PET-MAD-S 1.6 (machine-learned potential) predicts that a 2D sheet of Nb1 S4 W1 has an E_f of -1.07 eV/atom.
DFT (PBE) gives Ag1 Al1 Cr4 S8 (F-43m) an E_f of -0.73 eV/atom.
r2SCAN meta-GGA gives a 2D sheet of S1 Se1 Ti1 an E_f of -1.40 eV/atom.
r2SCAN+D3(BJ) predicts that Ge1 Hg2 O5 Sn1 (P3m1) has an E_f of -1.01 eV/atom.
MACE-MPA-0 (machine-learned potential) gives Mg1 O6 Sr1 Ti2 (I4mm) an E_f of -3.09 eV/atom.
r2SCAN+rVV10 predicts that Ge3Si5 (Cm) (remark: doubtful: it includes the strain energy of another functional's geometry) has an E_f of 0.01 eV/atom.
DFT (PBEsol) predicts that Heusler MnPd2Sb (Fm-3m) has an E_f of -0.28 eV/atom.
DFT (PBE) predicts that fluorite-type PtAl2 (Fm-3m) has an E_f of -0.86 eV/atom. In experiments on it, the formation enthalpy is -0.8706 eV/atom (quoted from the de Boer and Pretorius compilations).
PET-OMat-S (machine-learned potential) gives Ru6PtNiSi4 (Pm) an E_f of -0.42 eV/atom.
DFT (PBE) predicts that HfSn3O8 (P-4m2) (remark: doubtful: it includes the strain energy of another functional's geometry) has an E_f of -1.86 eV/atom.
r2SCAN meta-GGA gives TlI-type SnS (remark: doubtful: it includes the strain energy of another functional's geometry) an E_f of -0.45 eV/atom. Experiment gives SnS (Pnma) a formation enthalpy of -100 kJ/mol (298 K).
revPBE predicts that ordered PdSi0.25Ge0.75 (Pm) (remark: doubtful: it includes the strain energy of another functional's geometry) has an E_f of -0.44 eV/atom.
AM05 gives C4 Si2 Ti3 V3 (P3m1) an E_f of -0.78 eV/atom.
r2SCAN+rVV10 gives S1 Ta1 Te1 (P-6m2) an E_f of -0.76 eV/atom.
DFT (PBEsol) predicts that Bi2 O5 Sr2 (P21/c) has an E_f of -2.03 eV/atom.
DFT-LDA predicts that Na3 S3 Sb1 (R3c) (remark: doubtful: it includes the strain energy of another functional's geometry) has an E_f of -0.94 eV/atom.